First-principles data

We ran AM05 on rhombohedral ordered AlAs0.2Sb0.8 (R3m) (at 3 GPa) and found that its mean atomic volume is 27 Å^3/atom. When HfNiBi (F-43m) (+3% biaxial strain in the (110) plane) is calculated with PBEsol, the mean atomic volume is 20 Å^3/atom. We ran LDA on TiNbRu3Al (Amm2) and found that its DOS near EF (about ±0.2 eV) is 0.208 states/eV per atom. When cubic V3PdN (Pm-3m) is calculated with PBEsol+DMFT, the largest long-lived d-shell local moment in the paramagnetic state is 0.462 μ_B, the largest unscreened (instantaneous) d-shell local moment is 1.937 μ_B and the m*/m_band is 1.612. When tetragonal YAgOSe (P4/nmm) is calculated with MACE-MPA-0 (machine-learned potential), the lowest q = 0 optical phonon frequency ν_opt (minus sign if imaginary) is 25.93 cm-1. When cubic TiOsTl2 (F-43m) is calculated with HSE06 (remark: doubtful: it includes the strain energy of another functional's geometry), the formation enthalpy is 0.6 eV per atom. When tetragonal Ti2Rh2AsP (P-4m2) is calculated with PBEsol, the formation enthalpy is -1.0 eV per atom. When trigonal InGa5P3Bi3 (P3m1) is calculated with MACE-MPA-0 (machine-learned potential), the bulk modulus B0 is 42 GPa. When triclinic In2AsPSe6Te2 (P1) is calculated with PBEsol, the bulk modulus B0 is 22 GPa. When tetragonal WIr2Ga (P4/mmm) is calculated with BEEF-vdW, the mean atomic volume is 15 Å^3/atom. We ran PBEsol on hexagonal MoRu2Ni (P-6m2) and found that its bulk modulus B0 is 285 GPa. When rhombohedral AlBAs2 (R3m) (-1% uniaxial strain along [1-100]) is calculated with HSE06, the mean atomic volume is 18 Å^3/atom. We ran HSEsol+SOC on hexagonal Ni3Sn (P6_3/mmc) (+2.4% uniaxial strain along [1-100]) and found that its DOS near EF (about ±0.2 eV) is 0.321 states/eV per atom, its ΔE vs. the undeformed cell is 5.133 meV atom⁻¹ and its uniaxial stress (+ tensile, − compressive) is 5.532 GPa. We ran HSE06 on monoclinic MgHg3S2Te2 (Pm) (+1.6% biaxial strain in the (001) plane, other dimensions held) and found that its theoretical Eg (direct) is 0.421 eV. When hexagonal NaMgP (P-6m2) is calculated with r2SCAN, the mean atomic volume is 24 Å^3/atom. We ran rVV10 on Sb2O3 (P21/c) (-1.2% biaxial strain in the (010) plane) and found that its mean atomic volume is 17 Å^3/atom. Measurements on unstrained Sb2O3 (Fd-3m) find a volume of 17.17 Å³/atom (diffraction).